DFT results

* C3NH5Br (P-1): HSE06+D3 lattice parameter a 4.586 Å, lattice constant b 6.065 Å, c 8.554 Å, D_calc 2.075 g/cc, ⟨dNN⟩ 1.212 Å, average interlayer spacing 4.388 Å; vs measured: a = 4.52, b = 6.13, c = 8.88 Å (single crystal, single-crystal X-ray photographs, on the paper's own axes)
* pyrite-type GeN2 (Pa-3), As replacing N, 1/16 substitution: r2SCAN meta-GGA lattice parameter a 4.809 Å, mean nearest-neighbor distance dNN of the dopant site 1.777 Å, lattice volume change on a per-atom basis 8.294 %
* Y3Au2Ge4 (C2/m): r2SCAN meta-GGA lattice parameter a 10.81 Å, lattice constant b 4.373 Å, c 8.308 Å, D_calc 8.240 g/cc, ⟨dNN⟩ 2.657 Å, conventional-cell β 102.5 degrees
* RuZn3, (100) film, about 7 Å thick: DFT (PBEsol) lattice parameter a 3.723 Å, lattice constant b 15.31 Å, ⟨dNN⟩ 2.543 Å, thickness excluding van der Waals radii 5.974 Å
* trigonal intermetallic MgLaZn (P31m), Ni replacing Zn (next to 6 La and 3 Mg), 1/9 substitution: r2SCAN meta-GGA lattice parameter a 7.479 Å, c 4.622 Å, ⟨d⟩ from the doped site to its 9 NNs 3.035 Å, lattice volume change on a per-atom basis -1.454 %
* Hf4InSn (P4/mcc), Ta substituting for Hf, 1 in 16: r2SCAN meta-GGA lattice parameter a 6.897 Å, c 5.540 Å, ⟨d⟩ from the doped site to its 5 NNs 2.914 Å, lattice volume change on a per-atom basis -1.000 %
* tetragonal vanadium niobium tungsten oxide (VNbW2O10) (P4mm): r2SCAN meta-GGA lattice parameter a 6.846 Å, c 4.196 Å
* Ni3Ti-type TiPt3: r2SCAN meta-GGA lattice parameter a 5.551 Å, c 9.039 Å; vs measured: a = 5.52, c = 9.019 Å (D0_24)
* hcp Fe (P63/mmc): DFT (PBEsol) lattice parameter a 2.428 Å, c 3.844 Å
* monoclinic hafnium niobium titanium oxide (HfNb2TiO8) (Pm): DFT (PBEsol) lattice parameter a 6.488 Å, lattice constant b 4.002 Å, c 8.397 Å
* NaNbO3 (Pm-3m): HSE06 hybrid DFT lattice parameter a 3.930 Å, D_calc 4.484 g/cc, ⟨dNN⟩ 2.128 Å, Na–neighbour distance averaged over the 12 closest atoms 2.779 Å; vs measured: a = 3.9 Å (perovskite (E2_1), indexed as cubic perovskite type); NaNbO3 (orthorhombic, Pbcm): density 4.55 g/cm³
* orthorhombic vanadium silicide (V5Si) (Cmmm): r2SCAN meta-GGA lattice parameter a 4.079 Å, lattice constant b 12.29 Å, c 3.125 Å, D_calc 5.995 g/cc, ⟨dNN⟩ 2.539 Å, V–neighbour distance averaged over the 8 closest atoms 2.571 Å
* orthorhombic intermetallic Zr2Ag4Zn3 (Fmmm): r2SCAN meta-GGA lattice parameter a 5.011 Å, lattice constant b 8.991 Å, c 13.51 Å, D_calc 8.837 g/cc, ⟨dNN⟩ 2.679 Å, smallest interatomic separation 2.506 Å
* monoclinic intermetallic Ti2GaSn3 (Pm): r2SCAN meta-GGA lattice parameter a 3.894 Å, lattice constant b 4.027 Å, c 7.812 Å, D_calc 7.300 g/cc, ⟨dNN⟩ 2.832 Å, Sn–neighbour distance averaged over the 12 closest atoms 3.085 Å
* triclinic intermetallic NiAl6 (P-1): r2SCAN meta-GGA (remark: doubtful: the k-mesh, or the interpolation on it, may be too coarse) lattice parameter a 2.737 Å, lattice constant b 5.355 Å, c 7.683 Å
* Y4BiTe3 (I4/mmm): r2SCAN meta-GGA lattice parameter a 6.202 Å, c 12.42 Å, D_calc 6.586 g/cc, ⟨dNN⟩ 3.101 Å, smallest interatomic separation 3.101 Å
* hexagonal barium nickel oxide (BaNiO3) (P63mc), Ir replacing Ni, 1/6 substitution: DFT (PBEsol) lattice parameter a 5.603 Å, c 4.855 Å, ⟨d⟩ from the doped site to its 6 NNs 1.983 Å, lattice volume change on a per-atom basis 1.878 %
* tetragonal calcium copper antimonide (CaCu4Sb2) (P42/mnm): r2SCAN meta-GGA lattice parameter a 7.849 Å, c 4.124 Å, D_calc 7.031 g/cc, ⟨dNN⟩ 2.650 Å, Sb–neighbour distance averaged over the 6 closest atoms 2.648 Å
* Ti6Al2O, (0001) film, about 9 Å thick (on the ordered crystal's own axes): DFT (PBEsol) lattice parameter a 5.738 Å, ⟨dNN⟩ 2.228 Å, thickness excluding van der Waals radii 7.147 Å
* V2WCr3 (Cmmm): r2SCAN meta-GGA lattice parameter a 4.166 Å, lattice constant b 12.42 Å, c 2.943 Å, D_calc 9.632 g/cc, ⟨dNN⟩ 2.515 Å, smallest interatomic separation 2.497 Å
* SrInN (P4/nmm): r2SCAN meta-GGA lattice parameter a 3.883 Å, c 8.316 Å, D_calc 5.734 g/cc, ⟨dNN⟩ 2.233 Å, average distance from In to the nearest atom 2.072 Å
* tetragonal magnesium vanadium oxide (MgVO2) (I41/amd), Zr replacing vanadium, 1/8 substitution: r2SCAN meta-GGA lattice parameter a 6.054 Å, c 8.515 Å, ⟨d⟩ from the doped site to its 6 NNs 2.252 Å, lattice volume change on a per-atom basis 1.568 %
* rhombohedral Ga3N2P (R3): r2SCAN meta-GGA lattice parameter a 5.902 Å, c 16.77 Å
* tetragonal Cs2VCl4Br2 (I4/mmm): r2SCAN meta-GGA lattice parameter a 7.460 Å, c 10.27 Å